Calculated properties

| Compound | Space group | System | Functional | Remark | Electron effective mass [electron masses] | experimental value |
|---|---|---|---|---|---|---|
| Sr3Sc2O6 | I4/mmm | +6.75% shear strain between [100] and [001] | PBEsol | - | 1.32 | - |
| α-Ga2O3 | R-3c, #167 | under biaxial strain of +2.4% in the (10-10) plane | r2SCAN | - | 0.23 | Ga2O3 (alpha (corundum, rhombohedral), R-3c): electron mass 0.316 m_e (film, along c, infrared ellipsometry) |
| orthorhombic ordered W0.75Mo0.25O3 | Pmm2, #25 | under biaxial strain of -1% in the (010) plane | PBEsol | doubtful | 0.23 | - |
| tetragonal Ag5FCl4 | I4/mmm, #139 | - | WC | - | 0.29 | - |
| orthorhombic CBrN | Pmmn, #59 | under 1.5 GPa pressure | HSE06+D3 | doubtful | 0.75 | - |
| orthorhombic ordered Ga0.6Al0.4P0.8Sb0.2 | Imm2, #44 | - | SCAN | - | 0.20 | - |
| Rb2TaNbO6 | Imm2 | +2.25% shear strain between [010] and [100] | WC | - | 0.55 | - |
| trigonal Ca3Al3Si2NbO14 | P321, #150 | - | r2SCAN | doubtful | 2.93 | - |
| monoclinic NbScPb2O6 | C2/m, #12 | - | r2SCAN | - | 0.80 | - |
| rhombohedral YbOCl | R-3m, #166 | uniaxial strain ∥ [11-20]: -3%, transverse dimensions constant | HSE06+D3 | - | 1.14 | - |
| BaZn2Si2O7 | Cmcm | +4.5% shear strain between [100] and [001] | LDA | - | 0.41 | - |
| orthorhombic ordered ZnSe0.25S0.25Te0.5 | Ama2, #40 | - | EV93 | - | 0.15 | - |